Calculated properties

According to PET-OMAD-S (machine-learned potential), the (10-11) surface of RuIr4 (R-3m) (4.7 Å film) has a surface energy of 3.0 J/m2.
According to SG4, neutral antisite Zn on the Cd sublattice (Zn_Cd) (next to 4 S) in Cd₂Zn₅S₆Se (No. 160) (42-atom cell, chemical potentials of the pure elements) has a formation energy of -0.5 eV.
According to r²SCAN, a neutral vacancy on the Cs sublattice (V_Cs) in ordered Cs₀.₅Rb₀.₅S (No. 44) (32-atom cell, chemical potentials of the pure elements) has a formation energy of 3.1 eV.
At the HSE06 level, an ordered In₀.₄Ga₀.₆P(100) slab (No. 119) (4.0 Å slab) shows a surface energy of 0.6 J/m2.
According to GGA-PBEsol, BaMg₂P₂O₈ (No. 147) has an electron effective mass of 0.50 m_e.
According to r²SCAN, neutral interstitial H (Hᵢ) in Zr₂MoCu (No. 225) (periodic cell with 32 atoms) has a largest shift of a host atom of 0.197 Å.
At the MS0 level, TiNb5Ta2C6 (Amm2) shows a density of states within about 0.4 eV of the Fermi level of 0.427 states/eV per atom.
At the LDA level, a K₂MgGeS₄(100) slab (No. 121) (11.4 Å slab) (remark: doubtful: it includes the strain energy of another functional's geometry) shows a surface energy of 0.3 J/m2.
At the HSE06 level, a MgNb₂S₄(001) slab (No. 58) (5.0 Å slab) (remark: doubtful) shows an electron affinity of 4.4 eV.
At the AK13 level, Rb₂CaH₄ (No. 139) shows a hole mass (harmonic mean over directions) of 3.943 m_e.
According to r2SCAN+rVV10+SOC, a neutral Hg interstitial in Hg3Zn5S4Te4 (Pm) (32-atom cell, from the pure elements) (remark: doubtful: it includes the strain energy of another functional's geometry) has a formation energy of 2.0 eV.
According to r2SCAN-L, substitutional Hf on the Zr site (Hf_Zr) (8-fold site) in Zr₅Ga₃ (No. 193) (substitution level 1/20) (remark: doubtful: it includes the strain energy of another functional's geometry) has a substitution energy of 0.1 eV.
At the GGA-PBEsol level, a film, in (001) orientation, of Ba₂LaO₃ (thickness t ≈ 12 Å (ordered-cell indices), Sr substitution at the outermost Ba sites) shows a work function of 2.7 eV.
At the r²SCAN level, BaFeRhP2 (I-4m2) shows a formation energy of -0.9 eV/atom.
According to PBEsol+D3(BJ), a 2D sheet of InGaSe₃ (No. 12) (1-layer) has an ionization potential of 6.2 eV.
At the HSE06 level, a WSi₂C₃(100) slab (No. 119) (9.3 Å slab) shows a calculated band gap of 0.0 eV.
According to GGA-PBEsol, HgZn₂S₃ (No. 4) (remark: doubtful: it relaxed to a cell whose proportions differ from the given one's by over 8%) has a volume of 21 Å³/atom.
At the TM level, the (11-20) surface of Mg2InN (R-3m) (9.6 Å film) shows a work function of 3.8 eV.
At the HSE06 level, BaSrCdAs2 (Cmc21) shows a calculated smallest direct gap of 1.203 eV.
At the LDA level, substitutional Bi on the P site (Bi_P) in Ag₃PS₄ (No. 31) (substitution level 1/4) shows a calculated widest gap near the Fermi level of 0.819 eV and a calculated gap between filled and empty levels of 0.068 eV. Experiment gives undoped Ag3PS4 (Pmn21) a band gap of 2.43 eV (powder, diffuse reflectance).
At the r2SCAN+SOC level, Ta₂Nb₂C₃ (No. 166) (remark: doubtful: it includes the strain energy of another functional's geometry) shows a formation energy of -0.7 eV/atom.
At the GGA-PBEsol level, MgHg₂SSe₂ (No. 36) shows a bulk modulus of 52 GPa.
According to r²SCAN, Ca₅Ag₂Al (No. 69) has a lattice constant a of 11.36 Å, a lattice constant b of 11.37 Å and a lattice constant c of 14.80 Å.
At the r²SCAN level, FrK₂AgAu₂Bi₂ (No. 12) shows a shear modulus (Hill average) of 10.17 GPa, a Young's modulus (Hill average) of 25.95 GPa, an energy of mixing from FrK2Au3Bi2 and FrK2Ag3Bi2 in the R-3m structure of -7.318 meV/atom, a Poisson's ratio (Hill average) of 0.276, a longitudinal speed of sound in a polycrystal of 2.099 km/s and a transverse speed of sound in a polycrystal of 1.168 km/s.